Computed values

crystal	symmetry	system	method	calculated band gap Eg [eV]	measured
Al₈Cu₂Ni₅Ir	No. 65	(001) plane strained biaxially by +1%	DFT-PBEsol	0.00	-
Mo₃NbS₈	No. 187	uniaxially strained by -1.5% along [0001]	PBE+D3(BJ)	0.00	-
Li₄NCl	No. 166	-	DFT-r2SCAN	2.20	-
RuAl	R-3m	-	DFT-PBE	0.00	RuAl (Pm-3m): band gap = 0 eV (metallic, no gap)
titania	No. 180	-	DFT-PBE	3.33	TiO2 (anatase, I41/amd): band gap = 3.2 eV
MnFe2Ga	I4/mmm	-	WC	0.00	-
perovskite potassium tantalum oxide	-	-	DFT-HSE06	3.59	band gap = 3.5 eV (n-type)
ordered Sn₀.₅Si₀.₅O₂	No. 82	-	PBE0@PBE	5.69	-